Calculations on monoclinic N3Nb2Ta [P21/m] (+2% axial strain in the [001] direction) with DFT-r2SCAN yield a longest N bond length in the first coordination shell of 2.318 Å and a ⟨ε⊥⟩ of -0.952 %.

As measured, unstrained BaZrO3 (Pm-3m) has a band gap of 5.02 eV (powder, diffuse reflectance). With GW (G₀W₀@PBE), we obtain for cubic barium zirconate ((001) plane strained biaxially by +4.5%) a calculated energy gap of 4.15 eV.

With PBE+D4, we obtain for CdI2-type magnesium bromide [P-3m1] a bulk elastic modulus of 19 GPa.

Calculations on rhombohedral ordered In0.5Al0.5N [R3m] (pressurized to 8 GPa) with PET-OMat-S (machine-learned potential) yield an average volume per atom of 12.6 Å³ per atom.

With DFT-PBE, we obtain for Co2Cu3Al3 [P-6m2] a density of states N(E) averaged over approximately EF ± 0.2 eV of 0.667 states/eV per atom, a near-EF spin polarization of -3.85 % and a maximum atom-resolved spin moment of 0.158 μB.

With DFT (LDA), we obtain for Mg2AgCd [Fm-3m] (-2% uniaxial strain along [111]) a density of states N(E) averaged over approximately EF ± 0.2 eV of 0.260 states/eV per atom, a mean Fermi velocity ⟨vF⟩ of 12.94 10⁵ m/s, a strain energy per atom of 3.587 meV/atom and a σ (uniaxial, tension positive) of -3.274 GPa.

Calculations on a 2D sheet of SnS2 (tin disulfide) (+1.5% in-plane biaxial strain) with DFT (LDA) yield a lowest zone-centre optic mode frequency (negative when imaginary) of 196.3 1/cm.

Measurements on NbC (Fm-3m) find a bulk modulus of 300 GPa (ultrasonic). With DFT-PBE, we obtain for rock-salt NbC [Fm-3m] a bulk elastic modulus of 302 GPa.